Compound  Space group  Case  Method  Result  experiment
MoGeSi  P4/nmm  -  r²SCAN  atomic volume 14.2 Å^3/atom  -
TaBiBa2O6  C2/m  (20-1)-oriented surface  r²SCAN  surface energy 0.71 J/m²  -
rock salt mercury selenide  Fm-3m  -  r²SCAN  atomic volume 23.6 Å^3/atom  HgSe (F-43m): volume = 28.15 Å³/atom (diffraction)
SnBa4S5  I4/m  -  r2SCAN+rVV10  modulus of elasticity in shear 25 GPa; E-modulus 65 GPa  -
defect chalcopyrite zinc gallium telluride  -  -  a fit to the RPA's screening (on r2SCAN's bands)  reciprocal screening length 1.16 Å⁻¹  -
Ca3FeRhO6  R-3c  -  HSE  calculated minimum direct energy gap 2.81 eV; calculated Eg^SOC 2.79 eV  -
InGa2Te3  C2/m  -  LDA  modulus of elasticity in shear 15 GPa; E-modulus 38 GPa  -
CsCl-type calcium oxide  -  -  PBE0  calculated energy band gap 5.22 eV  CaO (Fm-3m): band gap = 6.9 eV (direct, optical)
Ti10Ge3As3  P-62m  (10-10)-oriented surface  r²SCAN  surface energy 1.76 J/m²  -
Ca3N2  R-3c  -  rev-vdW-DF2  atomic volume 17.9 Å^3/atom  -
GaRb3O3  C2/m  (11-1)-oriented surface  r²SCAN  surface energy 0.31 J/m²  -
Al2Zr5C3  R-3m  -  GGA-PBEsol  intrinsic (phonon-limited) resistivity along the easy transport direction at 300 K 17.62 micro-ohm cm; ratio of the largest to the smallest principal resistivity 7.56; Ziman resistivity ρe-ph at T = 77 K 3.37 micro-ohm cm; temperature coefficient of resistivity (TCR) due to electron-phonon scattering at 300 K 0.391 % per K; Drude relaxation time at 300 K 16.9 fs; PBEsol plasma energy 3.41 eV  -